Calculated properties

1. alpha-Ti, biaxially strained by +3% in the (0001) plane: PBEsol density of states within about 0.2 eV of the Fermi level 1.107 states/eV per atom, mean Fermi velocity 2.619 10⁵ m/s, Drude plasma energy (mean over directions) 3.947 eV, Drude plasma energy (in the basal plane) 4.056 eV, Drude plasma energy (along c) 3.718 eV, resistivity times mean free path, ρλ (mean over directions) 11.62 10⁻¹⁶ Ω m²; vs measured: unstrained Ti (P63/mmc): plasma energy = 2.52 eV (Drude fit by eye to infrared optical constants)
2. IrCu in P-6m2: PBE density of states within about 0.2 eV of the Fermi level 1.237 states/eV per atom, mean Fermi velocity 2.928 10⁵ m/s, shear modulus (Hill average) 84.63 GPa, Young's modulus (Hill average) 226.6 GPa, elastic constant C11 418.4 GPa, elastic constant C12 200.0 GPa
3. ZrHf2C3 in P-3m1, No. 164: PBE density of states within about 0.2 eV of the Fermi level 0.143 states/eV per atom
4. Au2PdIn in P3m1: PBE density of states within about 0.2 eV of the Fermi level 0.360 states/eV per atom
5. cubic Laves phase ZrMo2, 10 GPa: WC+SOC density of states within about 0.2 eV of the Fermi level 0.531 states/eV per atom
6. fcc Cu: RPBE density of states within about 0.2 eV of the Fermi level 0.299 states/eV per atom, mean Fermi velocity 11.18 10⁵ m/s, Drude plasma energy (mean over directions) 8.942 eV, resistivity times mean free path, ρλ (mean over directions) 6.928 10⁻¹⁶ Ω m²; vs measured: plasma energy = 9.3 eV (bulk)
7. Cu2ZnO3 in P-3m1: PBE density of states within about 0.2 eV of the Fermi level 0.686 states/eV per atom
8. TiTaC2 in P4/mmm, No. 123: RPBE density of states within about 0.2 eV of the Fermi level 0.292 states/eV per atom, mean Fermi velocity 7.056 10⁵ m/s
9. LaGeSi in P6_3/mmc, No. 194: LDA density of states within about 0.2 eV of the Fermi level 0.721 states/eV per atom
10. Al in Fm-3m, +1% biaxial strain in the (110) plane: PBEsol density of states within about 0.2 eV of the Fermi level 0.406 states/eV per atom, mean Fermi velocity 14.40 10⁵ m/s, Drude plasma energy (mean over directions) 12.40 eV, resistivity times mean free path, ρλ (mean over directions) 5.065 10⁻¹⁶ Ω m²; vs measured: unstrained Al (Fm-3m): plasma energy = 14.9 eV, product of resistivity and mean free path = 7.6 10⁻¹⁶ Ω m² (single crystal, by Fuchs' model, residual resistivity against thickness)
11. 1T-LiTiS2 in P-3m1, +0.8% biaxial strain in the (11-20) plane: PBE density of states within about 0.2 eV of the Fermi level 0.540 states/eV per atom, mean Fermi velocity 3.517 10⁵ m/s, Drude plasma energy (mean over directions) 3.637 eV, resistivity times mean free path, ρλ (mean over directions) 15.01 10⁻¹⁶ Ω m², energy relative to the unstrained cell 1.018 meV/atom, mean in-plane stress, positive in tension 1.162 GPa
12. alpha-NiS in P63/mmc, -1.6% uniaxial strain along [1-100]: PBEsol density of states within about 0.2 eV of the Fermi level 0.613 states/eV per atom, Drude plasma energy (mean over directions) 4.661 eV, resistivity times mean free path, ρλ (mean over directions) 10.33 10⁻¹⁶ Ω m², energy relative to the unstrained cell 0.795 meV/atom, uniaxial stress, positive in tension -1.345 GPa
13. PdNiSn2 in P-3m1, No. 164: LDA density of states within about 0.2 eV of the Fermi level 0.495 states/eV per atom, mean Fermi velocity 7.380 10⁵ m/s
14. RhAl in P63/mmc: PBEsol density of states within about 0.2 eV of the Fermi level 0.661 states/eV per atom, shear modulus (Hill average) 75.79 GPa, Young's modulus (Hill average) 200.7 GPa, elastic constant C11 282.5 GPa, elastic constant C12 102.4 GPa, elastic constant C13 152.3 GPa
15. Li2AuGa in F-43m, No. 216: SCAN density of states within about 0.2 eV of the Fermi level 0.279 states/eV per atom, mean Fermi velocity 10.99 10⁵ m/s
16. TiHfCO in P4/mmm: r2SCAN density of states within about 0.2 eV of the Fermi level 0.386 states/eV per atom, mean Fermi velocity 6.362 10⁵ m/s, shear modulus (Hill average) 156.4 GPa, Young's modulus (Hill average) 388.5 GPa, elastic constant C11 462.4 GPa, elastic constant C12 220.3 GPa
17. hexagonal Ag2O in P-3m1, No. 164, same cell size and shape as Ag2F: PBE density of states within about 0.2 eV of the Fermi level 0.866 states/eV per atom, mean Fermi velocity 2.380 10⁵ m/s
18. TaTiMo in I4mm, No. 107: PBEsol density of states within about 0.2 eV of the Fermi level 1.399 states/eV per atom, mean Fermi velocity 3.199 10⁵ m/s, elastic constant C11 286.7 GPa, elastic constant C12 118.5 GPa, elastic constant C13 135.7 GPa, elastic constant C33 260.0 GPa
19. Ni3CdN in Pm-3m, No. 221: AM05 density of states within about 0.2 eV of the Fermi level 0.648 states/eV per atom
20. antiperovskite Sc3InB: LDA density of states within about 0.2 eV of the Fermi level 0.966 states/eV per atom
21. face-centered cubic Rh, 20 GPa: PBEsol density of states within about 0.2 eV of the Fermi level 1.148 states/eV per atom, mean Fermi velocity 6.694 10⁵ m/s, shear modulus (Hill average) 213.6 GPa, Young's modulus (Hill average) 543.1 GPa, elastic constant C11 602.7 GPa, elastic constant C12 292.3 GPa; vs measured: Rh (Fm-3m) at ambient pressure: C11 = 412.6 GPa (single crystal, 300 K), C12 = 194 GPa (single crystal); Rh (fcc, Fm-3m) at ambient pressure: shear modulus = 147 GPa, Young's modulus = 372 GPa
22. WV2 in Fd-3m, No. 227, same cell size and shape as TaV2: PBEsol density of states within about 0.2 eV of the Fermi level 0.557 states/eV per atom
23. LaAl2Ge2 in P-3m1, No. 164: PBEsol density of states within about 0.2 eV of the Fermi level 0.371 states/eV per atom, Drude plasma energy (mean over directions) 4.370 eV, Drude plasma energy (in the basal plane) 5.150 eV, resistivity times mean free path, ρλ (mean over directions) 17.94 10⁻¹⁶ Ω m², resistivity times mean free path, ρλ (in the basal plane) 13.27 10⁻¹⁶ Ω m²
24. B20 PtAl, 3 GPa: PBE density of states within about 0.2 eV of the Fermi level 0.162 states/eV per atom
25. NbW2 in P-3m1: PBE density of states within about 0.2 eV of the Fermi level 0.442 states/eV per atom, mean Fermi velocity 8.060 10⁵ m/s
26. TaWN in P3m1, No. 156: vdW-DF-cx density of states within about 0.2 eV of the Fermi level 0.582 states/eV per atom, mean Fermi velocity 6.292 10⁵ m/s
27. WMoC in P3m1, No. 156: revPBE density of states within about 0.2 eV of the Fermi level 0.502 states/eV per atom, mean Fermi velocity 6.151 10⁵ m/s, Drude plasma energy (mean over directions) 6.512 eV, Drude plasma energy (in the basal plane) 5.991 eV, Drude plasma energy (along c) 7.445 eV, resistivity times mean free path, ρλ (mean over directions) 7.994 10⁻¹⁶ Ω m²
28. NaHg2 in P6/mmm, No. 191: PBEsol density of states within about 0.2 eV of the Fermi level 0.312 states/eV per atom, mean Fermi velocity 10.03 10⁵ m/s, shear modulus (Hill average) 13.32 GPa, Young's modulus (Hill average) 35.27 GPa, elastic constant C11 64.47 GPa, elastic constant C12 33.55 GPa
29. hexagonal close-packed Re: PBEsol density of states within about 0.2 eV of the Fermi level 0.846 states/eV per atom, mean Fermi velocity 5.508 10⁵ m/s, shear modulus (Hill average) 184.6 GPa, Young's modulus (Hill average) 480.3 GPa, elastic constant C11 657.3 GPa, elastic constant C12 305.6 GPa; vs measured: shear modulus = 178.8 GPa (single crystal, Hill average of measured single-crystal constants), Young's modulus = 461 GPa (hcp), C11 = 612.5 GPa (single crystal, 300 K), C12 = 275.3 GPa (hexagonal, single crystal, 298 K)
30. fcc Ca in Fm-3m, No. 225, -4.5% equibiaxial strain in (001), other strain components zero: PBEsol density of states within about 0.2 eV of the Fermi level 1.209 states/eV per atom, mean Fermi velocity 3.219 10⁵ m/s, Drude plasma energy (mean over directions) 3.371 eV, Drude plasma energy (in the basal plane) 3.423 eV, Drude plasma energy (along c) 3.265 eV, resistivity times mean free path, ρλ (mean over directions) 13.19 10⁻¹⁶ Ω m²
31. fcc Ir in Fm-3m, No. 225, 5 GPa: r2SCAN density of states within about 0.2 eV of the Fermi level 0.858 states/eV per atom, mean Fermi velocity 8.321 10⁵ m/s, Drude plasma energy (mean over directions) 10.91 eV, resistivity times mean free path, ρλ (mean over directions) 3.708 10⁻¹⁶ Ω m²; vs measured: Ir (Fm-3m): product of resistivity and mean free path = 3.8 10⁻¹⁶ Ω m² (film, 295 K, by Fuchs' model, Fuchs-Sondheimer fit of resistivity against thickness)
32. B1 ScAs: PBE density of states within about 0.2 eV of the Fermi level 0.133 states/eV per atom